Within DFT-PBEsol, orthorhombic ZnGeN2 [Ima2, orthorhombic] (at 20 GPa) is found to have an average volume per atom of 9.8 Å^3/atom. Experiment gives ZnGeN2 (Pna21) at ambient pressure a volume of 11.40 Å³/atom (diffraction).
3C-SiC (+0.75% biaxial strain in the (110) plane) was studied in PBE+D3(BJ), where its average volume per atom equals 10.4 Å^3/atom. As measured, unstrained SiC (F-43m) has a volume of 10.35 Å³/atom (diffraction).
monoclinic Sn2HfGeSi2N8 [Pm, monoclinic] (+0.8% biaxial strain in the (001) plane) was studied in PET-OMAD-S (machine-learned potential), where its average volume per atom equals 13.7 Å^3/atom.
Within WC, rhombohedral cadmium mercury zinc sulfide CdHgZn3S5 [R3m, rhombohedral] is found to have an average volume per atom of 21.8 Å^3/atom.
matlockite-type CaFCl (+2.4% biaxial strain in the (100) plane) was studied in DFT-PBE, where its average volume per atom equals 18.2 Å^3/atom. In the lab, unstrained CaFCl (P4/nmm) shows a volume of 17.23 Å³/atom (diffraction).
SiO2 [P6222] (-4.5% uniaxial strain along [1-100]) was studied in non-SCC DFTB (tight binding), where its average volume per atom equals 12.8 Å^3/atom. When unstrained SiO2 (P6222) is measured, the volume is 13.23 Å³/atom (diffraction).
Within PET-OMAD-S (machine-learned potential), tetragonal SrCaZrTiO6 [P-42c, tetragonal] is found to have an average volume per atom of 12.3 Å^3/atom.
trigonal scandium aluminum nitride Sc2AlN3 [P-3m1, trigonal] was studied in AM05, where its average volume per atom equals 10.2 Å^3/atom.
rhombohedral Sn3GeSi6 [R3m, rhombohedral] was studied in PET-MAD-S 1.6 (machine-learned potential), where its average volume per atom equals 24.5 Å^3/atom.
Within r2SCAN+rVV10, hexagonal LiZnSb [P63mc] (at 6 GPa) is found to have an average volume per atom of 18.2 Å^3/atom.
Within DFT (r2SCAN), tetragonal cobalt palladium germanide CoPdGe [P4/nmm, tetragonal] is found to have an average volume per atom of 13.6 Å^3/atom.
Within PET-OMat-S (machine-learned potential), TaTiC2 [P-6m2] is found to have an average volume per atom of 12.7 Å^3/atom.
Within DFT-PBEsol, trigonal Cd4SSe2Te [P3m1, trigonal] is found to have an average volume per atom of 29.2 Å^3/atom.
Within DFT (LDA), orthorhombic niobium tungsten titanium oxide NbWTi2O8 [Immm, orthorhombic] (+4.5% uniaxial strain along [100]) is found to have an average volume per atom of 10.9 Å^3/atom.
Within DFT-PBE, orthorhombic Ru-Pt-Pd-Ni compound Ru3PtPdNi [Pmm2, orthorhombic] is found to have an average volume per atom of 13.9 Å^3/atom.
Within DFT-PBEsol, AgAl [P-6m2] (-2% biaxial strain in the (0001) plane) is found to have an average volume per atom of 15.9 Å^3/atom. Experiment gives unstrained AgAl (R-3m) a volume of 17.18 Å³/atom (diffraction).